Computed values

## rhombohedral Cu2 Sc1 Se2 Te2 Y1 (space group #160)
HSE06 results
calculated minimum direct band gap: 1.84 eV
calculated E<sub>g</sub>^SOC: 0.97 eV
mass density: 5.51 g/cm^3
formation energy ΔE<sub>cp</sub> relative to the most competing phases: 28 meV/atom

## orthorhombic O5 Sc2 Zr1 (space group #63)
HSE06 results
calculated minimum direct band gap: 6.32 eV

## monoclinic Be1 Te3 Zn2 (space group #9)
r2SCAN+rVV10 results
calculated minimum direct band gap: 2.39 eV

## Pb3O4 (space group Pbam)
HSE06 results
calculated minimum direct band gap: 2.65 eV
calculated E<sub>g</sub>^SOC: 2.00 eV
mass density: 9.31 g/cm^3
formation energy ΔE<sub>cp</sub> relative to the most competing phases: 54 meV/atom
lab value: Pb3O4 (minium, P42/mbc): density = 9.1 g/cm³ (given as specific gravity); Pb3O4 (red lead, P42/mbc): band gap = 2.14 eV

## monoclinic KC<sub>3</sub>ON<sub>4</sub>H (space group #14)
HSE06 results
calculated minimum direct band gap: 3.96 eV

## triclinic barium hexathiohypodiphosphate (space group #2)
HSE06 results
calculated minimum direct band gap: 3.85 eV
lab value: Ba2P2S6 (P21/c): band gap = 4.3 eV (powder, 295 K, UV-vis diffuse reflectance)

## monoclinic K1 La1 Mg1 O6 Te1 (space group #7)
HSE06 results
calculated minimum direct band gap: 4.55 eV
calculated E<sub>g</sub>^SOC: 4.53 eV

## cubic Bi1 O6 Y3 (space group #206)
HSE06 results
calculated minimum direct band gap: 3.53 eV
calculated E<sub>g</sub>^SOC: 3.24 eV

## Be8Ge8BiP15 (space group P1)
r2SCANh results
calculated minimum direct band gap: 1.25 eV
calculated E<sub>g</sub>^SOC: 0.99 eV
formation energy ΔE<sub>cp</sub> relative to the most competing phases: 54 meV/atom

## phe-beryllium phosphorus nitride
HSE06 results
calculated minimum direct band gap: 5.88 eV

## Sr2AlSi2O6N (space group P-421m)
HSE06 results
calculated minimum direct band gap: 5.61 eV

## Rb2Zn2ThSeS4 (space group Cmcm)
HSE06 results
calculated minimum direct band gap: 2.10 eV
calculated E<sub>g</sub>^SOC: 2.05 eV

## monoclinic Ba2 Ir1 K1 O6 (space group #14)
HSE06 results
calculated minimum direct band gap: 1.21 eV

## orthorhombic Be2 Cd1 Se3 (space group #43)
HSE06 results
calculated minimum direct band gap: 3.34 eV

## cubic Be17 Ca12 O29 (space group #216)
HSE06 results
calculated minimum direct band gap: 3.40 eV

## tetragonal Cu1 O4 Tc1 (space group #82)
HSE06 results
calculated minimum direct band gap: 1.99 eV
calculated E<sub>g</sub>^SOC: 1.88 eV

## cubic Ac1 Cs1 Te2 (space group #227)
HSE06 results
calculated minimum direct band gap: 2.33 eV
calculated E<sub>g</sub>^SOC: 2.06 eV

## monoclinic ordered Ba<sub>0.5</sub>Ca<sub>0.5</sub>O<sub>2</sub> (space group #14)
HSE06 results
calculated minimum direct band gap: 3.87 eV
calculated E<sub>g</sub>^SOC: 3.87 eV

## monoclinic Ag1 Ga20 O48 Y11 (space group #5)
r2SCANh results
calculated minimum direct band gap: 1.57 eV
mass density: 5.84 g/cm^3

## monoclinic Ga2 S5 Zn2 (space group #5)
HSE06 results
calculated minimum direct band gap: 3.37 eV

## tetragonal Al2 As4 Sn1 Zn1 (space group #121)
HSE06 results
calculated minimum direct band gap: 1.62 eV
calculated E<sub>g</sub>^SOC: 1.51 eV
mass density: 4.63 g/cm^3
formation energy ΔE<sub>cp</sub> relative to the most competing phases: 5 meV/atom

## tetragonal La1 O4 Pa1 (space group #141)
HSE06 results
calculated minimum direct band gap: 4.66 eV
mass density: 8.68 g/cm^3
formation energy ΔE<sub>cp</sub> relative to the most competing phases: 39 meV/atom

## Na5WSbSe2S6 (space group Pm)
HSE06 results
calculated minimum direct band gap: 2.37 eV

## tetragonal cadmium metatantalate (space group #136)
HSE06 results
calculated minimum direct band gap: 4.27 eV

## orthorhombic Cd1 Mg2 Te3 (space group #36)
HSE06 results
calculated minimum direct band gap: 2.77 eV
calculated E<sub>g</sub>^SOC: 2.48 eV

## monoclinic Ag8 Al5 F28 K2 Mn1 (space group #3)
HSE06 results
calculated minimum direct band gap: 3.25 eV
calculated E<sub>g</sub>^SOC: 3.20 eV

## monoclinic Cl1 K1 S15 Zn15 (space group #6)
r2SCANh results
calculated minimum direct band gap: 3.20 eV
mass density: 3.87 g/cm^3
formation energy ΔE<sub>cp</sub> relative to the most competing phases: 74 meV/atom

## double perovskite Ba<sub>2</sub>ScSbO<sub>6</sub>
HSE06 results
calculated minimum direct band gap: 5.40 eV
calculated E<sub>g</sub>^SOC: 5.34 eV
lab value: band gap = 4.2 eV (powder, diffuse reflectance)

## monoclinic Al1 Cd1 Cu1 Te3 (space group #8)
HSE06 results
calculated minimum direct band gap: 1.52 eV
calculated E<sub>g</sub>^SOC: 1.36 eV

## monoclinic Nb9 O25 P1 (space group #5)
HSE06 results
calculated minimum direct band gap: 3.89 eV
calculated E<sub>g</sub>^SOC: 3.70 eV

## rhombohedral scandia (space group #166)
r2SCAN results
calculated minimum direct band gap: 4.97 eV
lab value: Sc2O3 (bixbyite, Ia-3): band gap = 6.3 eV

## ScRhO3 (space group R3c)
HSE06 results
calculated minimum direct band gap: 3.11 eV
mass density: 5.93 g/cm^3
formation energy ΔE<sub>cp</sub> relative to the most competing phases: 12 meV/atom